{"formula": "rhombohedral Ca2IP", "sg": "No. 166", "case": "Se atom occupying an I lattice site (SeI), 25% Se doping", "xc": "PBE", "calculated widest gap in the density of states around EF [eV]": 1.323, "calculated HOMO-LUMO gap [eV]": 0.000}
{"formula": "monoclinic Ge7Si3", "sg": "No. 8", "case": "Ga atom occupying a Si lattice site (GaSi) (site 2 of 3), 1 in every 9 substituted", "xc": "LDA", "calculated widest gap in the density of states around EF [eV]": 0.416, "calculated HOMO-LUMO gap [eV]": 0.000}
{"formula": "MgZnO2", "sg": "Cm", "xc": "PBEsol", "calculated widest gap in the density of states around EF [eV]": 1.934, "calculated HOMO-LUMO gap [eV]": 1.934, "experimental value": "Mg0.5Zn0.5O (alloy): band gap = 4.5 eV (film, metastable solid solution)"}
{"formula": "monoclinic Al2Ga3Sb5", "sg": "No. 8", "xc": "r2SCAN", "calculated widest gap in the density of states around EF [eV]": 0.950, "calculated HOMO-LUMO gap [eV]": 0.950, "experimental value": "Al0.4Ga0.6Sb (alloy, F-43m): band gap = 1.16 eV (300 K, cast ingot, p-type 8.6e17 to 2.8e18 cm-3, optical)"}
{"formula": "Ga2AlP3", "sg": "Cm", "xc": "PBEsol", "calculated widest gap in the density of states around EF [eV]": 1.544, "calculated HOMO-LUMO gap [eV]": 1.544}
{"formula": "cotunnite-type CaH2", "sg": "Pnma", "case": "La substituting for Ca, 1 in 8", "xc": "PBEsol", "calculated widest gap in the density of states around EF [eV]": 2.289, "calculated HOMO-LUMO gap [eV]": 0.000}
{"formula": "rhombohedral gallium monophosphide", "sg": "No. 166", "xc": "HSE06@PBE", "calculated widest gap in the density of states around EF [eV]": 1.411, "calculated HOMO-LUMO gap [eV]": 1.411, "experimental value": "GaP (zinc blende, F-43m): band gap = 2.26 eV (indirect)"}
{"formula": "rhombohedral Al2GaInO6", "sg": "No. 146", "case": "Zn atom occupying a Ga lattice site (ZnGa), 1 in every 4 substituted", "xc": "PBE", "calculated widest gap in the density of states around EF [eV]": 2.749, "calculated HOMO-LUMO gap [eV]": 0.000}
{"formula": "trigonal MoSSe3W", "sg": "No. 156", "case": "Nb atom occupying a Mo lattice site (NbMo), 1 in every 4 substituted", "xc": "PBE", "remark": "doubtful", "calculated widest gap in the density of states around EF [eV]": 0.604}
{"formula": "monoclinic Al2GaIn2P5", "sg": "No. 8", "xc": "r2SCAN", "calculated widest gap in the density of states around EF [eV]": 1.886, "calculated HOMO-LUMO gap [eV]": 1.886}
{"formula": "monoclinic NbO10Ta3", "sg": "No. 6", "xc": "LDA", "calculated widest gap in the density of states around EF [eV]": 2.859, "calculated HOMO-LUMO gap [eV]": 2.859}
{"formula": "orthorhombic aluminium monoxycarbide", "sg": "No. 46", "case": "Se atom occupying an O lattice site (SeO) (site 2 of 2), 1 in every 8 substituted", "xc": "HSEsol", "calculated widest gap in the density of states around EF [eV]": 0.584, "calculated HOMO-LUMO gap [eV]": 0.584}
{"formula": "monoclinic Al2GaSb3", "sg": "No. 8", "case": "neutral vacant Ga site (VGa), cell size N_atoms = 36", "xc": "WC", "calculated widest gap in the density of states around EF [eV]": 0.576, "calculated HOMO-LUMO gap [eV]": 0.000}
{"formula": "trigonal AlBNP", "sg": "No. 156", "case": "Ge atom occupying an Al lattice site (GeAl), 1 in every 9 substituted", "xc": "PBE+D3(BJ)", "calculated widest gap in the density of states around EF [eV]": 0.779, "calculated HOMO-LUMO gap [eV]": 0.000}
{"formula": "monoclinic Al3GaO6", "sg": "No. 8", "case": "neutral vacant Al site (VAl) (site 2 of 3), cell size N_atoms = 30", "xc": "PBE", "calculated widest gap in the density of states around EF [eV]": 3.499, "calculated HOMO-LUMO gap [eV]": 0.111, "experimental value": "Al3GaO6 (alloy, R-3c): band gap = 7.88 eV (film, XPS energy-loss onset)"}
{"formula": "InGaP2", "sg": "R3m", "case": "Pb substituting for In (site 1 of 2), 1 in 8", "xc": "revTPSS", "calculated widest gap in the density of states around EF [eV]": 0.340, "calculated HOMO-LUMO gap [eV]": 0.000, "experimental value": "undoped Ga0.5In0.5P (alloy, F-43m): band gap = 1.9 eV (298 K, direct, random alloy (disordered Ga/In))"}
{"formula": "monoclinic Ge3N8Si3", "sg": "No. 5", "case": "neutral Cu interstitial (Cu_{i}), cell size N_atoms = 28", "xc": "r2SCAN", "calculated widest gap in the density of states around EF [eV]": 1.894, "calculated HOMO-LUMO gap [eV]": 0.000}
{"formula": "tetragonal AlGa2N4Sc", "sg": "No. 111", "case": "Sn atom occupying an Al lattice site (SnAl), 1 in every 4 substituted", "xc": "HSE06", "remark": "doubtful: the moment doesn't fit the electron count, so bands are partly filled on this k-mesh", "calculated widest gap in the density of states around EF [eV]": 2.828, "calculated HOMO-LUMO gap [eV]": 0.000, "net magnetic moment of the simulation cell (spin only) [Bohr magnetons]": 0.750, "largest single-site spin moment (m_max) [Bohr magnetons]": 0.071}
{"formula": "monoclinic Al3As5Ga2", "sg": "No. 8", "xc": "BLYP", "calculated widest gap in the density of states around EF [eV]": 1.075, "calculated HOMO-LUMO gap [eV]": 1.075}
{"formula": "21R-SiC", "sg": "R3m", "xc": "r2SCAN", "calculated widest gap in the density of states around EF [eV]": 2.224, "calculated HOMO-LUMO gap [eV]": 2.224, "experimental value": "band gap = 2.86 eV (21R, exciton energy gap, at 4.2 or 6 K)"}
{"formula": "rhombohedral AlGaO6Sc2", "sg": "No. 146", "case": "neutral Ga on the Sc site (GaSc) (site 1 of 2), cell size N_atoms = 40", "xc": "PBEsol", "calculated widest gap in the density of states around EF [eV]": 4.046, "calculated HOMO-LUMO gap [eV]": 4.046}
{"formula": "monoclinic AlIn2N4Sc", "sg": "No. 12", "case": "neutral native N interstitial (N_{i}), cell size N_atoms = 32", "xc": "PBE", "calculated widest gap in the density of states around EF [eV]": 0.810, "calculated HOMO-LUMO gap [eV]": 0.577}
{"formula": "Na2AgIn3S6", "sg": "C2/m", "case": "P substituting for S (site 2 of 2), 1 in 18", "xc": "r2SCANh", "calculated widest gap in the density of states around EF [eV]": 1.212, "calculated HOMO-LUMO gap [eV]": 0.000}
{"formula": "orthorhombic GeO8Si3", "sg": "No. 65", "case": "Sb atom occupying a Si lattice site (SbSi) (site 1 of 2), 1 in every 6 substituted", "xc": "HSE06", "calculated widest gap in the density of states around EF [eV]": 3.348, "calculated HOMO-LUMO gap [eV]": 0.000}